## Ta2WS6, sheet
GGA-PBEsol results
electronic density of states near the Fermi level (within about 0.4 eV): 0.497 states/eV per atom

## HfSn3O8(010) (Cmmm), 6.9 Å film
GGA-PBE results
average nearest-neighbour interatomic distance: 2.020 Å
vertical distance between the film's topmost and bottommost nuclei: 6.530 Å
minimum interatomic distance: 1.930 Å

## rhombohedral SbI3 (R-3), freestanding sheet, 2 layers
PBE+D3(BJ) results
ionisation energy: 6.0 eV

## CdCl2 (R-3m), freestanding sheet, 2 layers
MACE-MPA-0+D3(BJ) (machine-learned potential) results
cleaving energy: 0.2 J/m2

## MoSeTe (P-3m1), freestanding sheet, 2 layers
vdW-DF-cx results
cleaving energy: 0.4 J/m2

## Sc2InAlN4(11-20) (P3m1), 8.7 Å film
HSEsol results
calculated lowest direct bandgap: 2.411 eV

## Fe2CoNi (P4/mmm)
GGA-PBEsol results
electronic density of states near the Fermi level (within about 0.2 eV): 1.211 states/eV per atom
degree of spin polarisation around EF: -73.89 %
largest atomic spin magnetic moment: 2.767 μ_B

## PdAu (P4/nmm), (100) surface, 5.7 Å film
PET-OMAD-S (machine-learned potential) results
E_surf: 1.5 J/m2

## In4GaP4As(010) (Cm), 4.1 Å film
GGA-PBEsol results
electron affinity: 3.7 eV

## wurtzite ZnO (P63mc), (10-10) surface, 5.6 Å film
HSE06@PBE results
ionisation energy: 7.4 eV
measured: ionisation energy = 8 eV ((10-10) face)

## YRe2SiB (Cmcm)
GGA-PBE results
electronic density of states near the Fermi level (within about 0.4 eV): 0.517 states/eV per atom

## bcc Fe(111) (Im-3m), 5.7 Å film
GGA-PBE results
average nearest-neighbour interatomic distance: 2.404 Å
vertical distance between the film's topmost and bottommost nuclei: 4.796 Å
minimum interatomic distance: 2.398 Å

## rock-salt LaP(001) (Fm-3m), 15.1 Å film
WC results
remark: doubtful: it includes the strain energy of another functional's geometry
E_surf: 0.7 J/m2

## Cs2Tl2BrCl5 (I4mm)
PBEsol+D3(BJ) results
formation energy: -1.6 eV per atom

## HfZr2N3(110) (I4/mmm), 6.9 Å film
GGA-PBE results
average nearest-neighbour interatomic distance: 2.213 Å
vertical distance between the film's topmost and bottommost nuclei: 4.782 Å
minimum interatomic distance: 2.142 Å

## Na4SSe (P4/mmm), (101) surface, 11.5 Å film
HSE06@PBE results
calculated lowest direct bandgap: 3.106 eV